In the lab, Mo2CrLiO8 (P-1) shows an ordered moment of 2.3 μB (for Cr, low-temperature neutron diffraction). According to r2SCAN+U, Mo2CrLiO8 (P1) has a largest atomic moment of 2.40 μB, a magnetisation of 0.00 T and a lead of parallel spins over the best other order of -5 meV per magnetic atom.
According to r2SCAN+U, V2LiF5 (I41/amd) has a density of 3.14 g/cm³ and an energy above competing phases of 90 meV/atom.
According to r2SCAN, MgEuH4 (Cmc21) has a density of 4.27 g/cm³, an energy above competing phases of -4 meV/atom and a cohesive energy of 2.69 eV/atom.
At the r2SCAN level, MgRhF6 (R-3) shows a net magnetic moment of 0.1 μB/atom.
At the r2SCAN+rVV10 level, CdNa2S2 (P21/c) shows a formation energy of -1.1 eV/atom.
According to PBE, anti-La2O3-type Mg3Sb2 has a net magnetic moment of 0.0 μB/atom.
At the r2SCAN+rVV10 level, In2Al3SbAs4 (C2) shows a density of 4.71 g/cm³, an energy above competing phases of 38 meV/atom and a cohesive energy of 3.60 eV/atom.
As measured, Fe3O4 (Fd-3m) has a cohesive energy of 5 eV per atom (heat of atomization of crystalline solid). As measured, Fe3O4 (cubic, Fd-3m) has a density of 5180 kg/m³ (293 K). At the r2SCAN level, Fe3O4 (Pmma) shows a density of 5.16 g/cm³, an energy above competing phases of 48 meV/atom, a cohesive energy of 5.21 eV/atom and a states at Fermi level of 0.33 per eV per atom.
According to r2SCAN, La3Pr2Au4 (P63/mcm) has a bulk modulus of 57 GPa.
At the r2SCAN level, Al7Zr6B16 (P-3m1) shows a volume of 11 Å³/atom.
At the PBE level, BiNb2 (I4/mmm) shows a volume of 21 Å³/atom.
At the r2SCAN level, VCu2LiO4 (Pc) shows a net magnetic moment of 0.0 μB/atom.
According to r2SCAN, Li3TaO4 (P2/c) has a density of 5.93 g/cm³ and a cohesive energy of 5.71 eV/atom.
According to r2SCAN, Ag3Na2O4 (C2/m) has a density of 5.38 g/cm³, a cohesive energy of 3.07 eV/atom and a states at Fermi level of 0.41 per eV per atom.
At the r2SCAN level, NiRb2F6 (Fm-3m) shows a density of 3.84 g/cm³, an energy above competing phases of -119 meV/atom and a cohesive energy of 3.77 eV/atom.
In experiments on MnYO3 (P63cm), the density is 5.14 g/cm³ (hexagonal, single crystal). According to r2SCAN, hexagonal MnYO3 (P63cm) has a density of 5.16 g/cm³ and a cohesive energy of 6.21 eV/atom.
According to r2SCAN, CoMn2Ba2As2O2 (I4/mmm) has a net magnetic moment of 0.0 μB/atom.
According to derived from the RPA on formation and cohesion (on PBEsol's orbitals), TlY (Cmcm) has a formation energy of a compound per Tl atom by the RPA of -0.89 eV.
At the r2SCAN level, Ni3HgO6 (C2/m) shows a density of 6.42 g/cm³, an energy above competing phases of 2 meV/atom, a cohesive energy of 4.03 eV/atom and a states at Fermi level of 0.34 per eV per atom.
According to r2SCAN+rVV10, SnMn2KO6 (Ama2) has a formation energy of -2.0 eV/atom.
According to HSE06, CdTlBr3 (Pnma) has a theoretical least direct gap of 3.63 eV.
At the PBE level, GaVPd2 (I4/mmm) shows a volume of 15 Å³/atom.
At the HSE06 level, Pt3ZnO6 (Cmmm) shows a theoretical band gap of 1.2 eV.
At the r2SCAN level, Mg2GdP2 (P-3m1) shows a largest atomic moment of 7.10 μB, a magnetisation of 0.00 T, a size of the spin polarisation at Fermi level of 0.0 % and a lead of parallel spins over the best other order of -13 meV per magnetic atom.